Simulation summary

Compound & Space group & Theory & E$_{f}$ [eV/atom] & experiment \\
\hline
hexagonal bismuth tellurochloride & P6$_{3}$mc & r²SCAN+D4 & -0.71 & formation enthalpy = -165 kJ/mol (give or take 0.023, at 298 K, from vapour pressures) \\
monoclinic Ba1 In2 O4 & P2$_{1}$/c & PBE+D3 & -1.95 & - \\
Cu3Au-type ScPt$_{3}$ & - & r²SCAN+rVV10, corrected for spin-orbit coupling & -1.08 & formation enthalpy = -380 kJ/mol \\
cubic Laves phase lanthanum dialuminide & Fd$\bar{3}$m & r²SCAN+rVV10 & -0.55 & formation enthalpy = -150.7 kJ/mol, or -0.5206 eV/atom \\